Mn2CoAl (F-43m): calculated and measured properties

Net moment
- calculated, TASK: 2.06 μB/atom
- calculated, r2SCAN meta-GGA: 0.495 μB/atom
- calculated, HSE06 hybrid DFT: 2.023 μB/atom
- calculated, SCAN: 2 μB/atom
- calculated, rev-vdW-DF2: 1.649 μB/atom
- calculated, HLE17: 2.073 μB/atom
- calculated, mBJ: 1.97 μB/atom
- calculated, WC: 1.806 μB/atom
- calculated, MS2: 1.985 μB/atom
- calculated, optB86b-vdW+SOC: 1.739 μB/atom
- calculated, PBEsol+SOC: 1.767 μB/atom
- lab: 0.4825 μB (saturation moment per atom, polycrystal, spontaneous magnetisation from isotherms at 2 K up to 10 T)
- lab: 0.515 μB (saturation moment per atom, polycrystal, 5 K, SQUID VSM magnetisation)
- lab: 0.5 μB (saturation moment per atom, polycrystal, 5 K, SQUID magnetometry)

Lattice constant a
- calculated, r2SCAN meta-GGA: 5.906 Å
- lab: 5.839 Å (inverse Heusler, arc-melted)